1. ordered HfS$_{0.5}$SeTe$_{0.5}$, nanosheet: DFT-PBE calculated energy gap 0.0 eV
2. Pb3SnSTe3 (P4/mmm), +1% biaxial strain in the (001) plane: DFT-PBEsol cell parameter a 4.486 angstrom, lattice parameter c 12.54 angstrom, mass per unit volume 7.598 g/cm^3, ⟨d$_{NN}$⟩ 3.062 angstrom, shortest bond length from Pb to its first coordination sphere 2.947 angstrom, maximum first-shell bond length around lead 3.324 angstrom
3. ordered SrHf$_{0.5}$Zr$_{0.5}$O$_3$ (Fm$\bar{3}$m), 15 GPa: r2SCANh calculated energy gap 5.1 eV
4. TaW (Cmmm): MACE-MPA-0 (machine-learned potential) average volume per atom 17 Å³ per atom
5. ZrTaSiGe (Pmm2): DFT (r2SCAN) DOS within ~0.2 eV of E$_F$ 0.393 states/eV per atom
6. ClTeTl, nanosheet: DFT-PBE VBM depth below vacuum 6.6 eV
7. BrCl$_2$PbTl (Pmma), 6 GPa: DFT (LDA) average volume per atom 24 Å³ per atom
8. HfO$_4$V (R$\bar{3}$m): vdW-DF-cx DOS within ~0.2 eV of E$_F$ 0.495 states/eV per atom, spin polarization ratio near the Fermi energy 100 %, largest local spin magnetic moment μ$_{spin}$ 1.076 μ_B
9. AlGeLa$_3$ (Pm$\bar{3}$m): DFT-PBE heat of formation -0.1 eV/atom
10. AlInO$_3$ (P6$_3$/mmc): DFT-PBE heat of formation -2.2 eV/atom
11. CsCl-type iron monoaluminide, +1.6% isotropic strain within the (001) plane: DFT (r2SCAN) DOS within ~0.2 eV of E$_F$ 1.101 states/eV per atom, mean carrier speed at the Fermi energy 3.270 10⁵ m/s, spin polarization ratio near the Fermi energy -67.15 %, largest local spin magnetic moment μ$_{spin}$ 2.129 μ_B [experiment: unstrained FeAl (Pm-3m): ordered moment = 0 μB (for Fe)]
12. Ta2Sn2S6TeSe (P3m1): rVV10 average volume per atom 23 Å³ per atom
13. Au$_2$CoCuSn$_4$ (P2/m), ε_[001] = +1.5%, uniaxial: SevenNet-l3i5 (machine-learned potential) strain energy per atom 0.717 meV per atom, σ$_{uniaxial}$ (tensile > 0) 0.737 GPa
14. CaMnSSe (R3m): PET-OMat-S (machine-learned potential) (remark: not the ground state) average volume per atom 22 Å³ per atom
15. BiLi$_6$O$_6$Rb (R$\bar{3}$m): mBJ (remark: doubtful) m$_h$* (harmonic average over directions) 1.587 m_0
16. CdZn3S2Se2 (P3m1), at 6 GPa: DFT-PBE average volume per atom 21 Å³ per atom